DFT results

tetragonal V2ZnO4 (+1% equibiaxial strain in (001)) was studied in DFT-PBEsol, where its a equals 5.907 angstrom, its c equals 8.293 angstrom, its crystal density equals 5.309 g cm⁻³, its mean nearest-neighbour (NN) spacing equals 1.960 angstrom, its minimum first-shell coordination distance d_min of V equals 2.002 angstrom and its maximum distance from V to its first-shell neighbors equals 2.015 angstrom. Experiment gives unstrained V2ZnO4 (I41/amd) a = 5.953, c = 8.374 Å (1.8 K, neutron powder diffraction). Experiment gives unstrained V2ZnO4 (spinel, Fd-3m) a density of 5.16 g/cm³ (X-ray density).

ZrSiS4 [I41/amd] (at 1 GPa) was studied in DFT-HSE06, where its a equals 8.262 angstrom, its c equals 7.315 angstrom, its crystal density equals 3.293 g cm⁻³, its mean nearest-neighbour (NN) spacing equals 2.195 angstrom, its minimum first-shell coordination distance d_min of S equals 2.105 angstrom and its maximum distance from S to its first-shell neighbors equals 2.105 angstrom.

Within DFT-PBEsol, 36H-SiC [P3m1] (-0.5% biaxial strain in the (0001) plane) is found to have an a of 3.064 angstrom, a c of 90.74 angstrom, a crystal density of 3.250 g cm⁻³, a mean nearest-neighbour (NN) spacing of 1.878 angstrom, a minimum first-shell coordination distance d_min of Si of 1.877 angstrom and a maximum distance from Si to its first-shell neighbors of 1.892 angstrom. As measured, unstrained SiC (P3m1) has a = 3.078, c = 90.65 Å (diffraction). As measured, unstrained SiC (hexagonal, P63mc) has a density of 3.2 g/cm³ (300 K).

Li5NBr2 [Immm, #71] (+3% equibiaxial strain in (001)) was studied in DFT-HSE06, where its a equals 3.999 angstrom, its unit-cell parameter b equals 6.199 angstrom, its c equals 11.57 angstrom, its crystal density equals 2.415 g cm⁻³, its mean nearest-neighbour (NN) spacing equals 2.127 angstrom and its minimum first-shell coordination distance d_min of Li equals 1.912 angstrom. Experimentally, Li5NBr2 (Immm) has a = 6.024, b = 11.796, c = 3.907 Å (powder X-ray diffraction, on the paper's own axes).

Within DFT-PBEsol, ScHfCoZn [P4mm] (spins alternating (001) planes) is found to have an a of 3.169 angstrom, a c of 6.506 angstrom, a crystal density of 8.840 g cm⁻³ and a mean nearest-neighbour (NN) spacing of 2.718 angstrom.

Zn2In2S5 (zinc indium sulfide) [R3m, #160] was studied in HSE06+D3, where its a equals 3.873 angstrom, its c equals 45.38 angstrom, its crystal density equals 4.400 g cm⁻³, its mean nearest-neighbour (NN) spacing equals 2.384 angstrom, its minimum first-shell coordination distance d_min of S equals 2.233 angstrom and its maximum distance from S to its first-shell neighbors equals 2.570 angstrom. When it is measured, a = 3.85, c = 46.27 Å (diffraction).

Within DFT-PBEsol, Sn7S2Se2Te3 [C2/m, #12] (uniaxial [100] strain of +3%) is found to have an a of 19.32 angstrom, a unit-cell parameter b of 4.252 angstrom, a c of 10.26 angstrom, a crystal density of 6.068 g cm⁻³, a mean nearest-neighbour (NN) spacing of 2.933 angstrom and a minimum first-shell coordination distance d_min of Sn of 2.844 angstrom.

RbKCdO2 (rubidium potassium cadmium oxide) [I4mm, #107] was studied in DFT-HSE06, where its a equals 4.047 angstrom, its c equals 14.40 angstrom, its crystal density equals 3.788 g cm⁻³, its mean nearest-neighbour (NN) spacing equals 2.282 angstrom, its minimum first-shell coordination distance d_min of O equals 1.967 angstrom and its maximum distance from O to its first-shell neighbors equals 1.968 angstrom.